Calculated properties

Fe3Pd3PtNi2 in #8 by r2SCAN meta-GGA -> calculated energy band gap 0.00 eV
CoCu2Al(11-20) surface in #160, 3.9 Å thick by HSE06 hybrid DFT -> calculated energy band gap 0.00 eV
RuAl3(100) surface in #136, 9.7 Å thick by HSE06 hybrid DFT -> calculated energy band gap 0.00 eV
ScAuAg, (100) thin film, thickness ~9 Å, Pd replacing the outermost Ag atoms by HSE06 hybrid DFT -> calculated energy band gap 0.00 eV
ordered W0.75Mo0.25S2 in #6, 2D sheet, thickness 1 layer by TM -> calculated energy band gap 1.78 eV; vs measured: W0.75Mo0.25S2 (alloy, P63/mmc): optical gap = 1.9 eV (1 layer, reflectance contrast at room temperature)
Cs2SrMnBr6 in P-3m1, (10-10) surface, 6.7 Å film by HISS -> calculated energy band gap 5.25 eV
MgCd2Ga in #63 by DFT (PBEsol) -> calculated energy band gap 0.00 eV
Co2Pt5Ni3 in C2/m, (100) surface, 8.1 Å film by PBEsol+DMFT -> calculated energy band gap 0.00 eV
IrCo5Ni in I4mm, (100) surface, 6.3 Å film by BLYP -> calculated energy band gap 0.00 eV
NaTl2CrCl6(11-20) surface in #164, 6.9 Å thick by HISS -> calculated energy band gap 4.50 eV
Ba3Pt7Ga2(100) surface in #12, 13.8 Å thick by HSE06 hybrid DFT -> calculated energy band gap 0.00 eV
WIrRh, (010) film, about 9 Å thick (on the ordered crystal's own axes), with Ni for the outermost Ir by HSE06 hybrid DFT -> calculated energy band gap 0.00 eV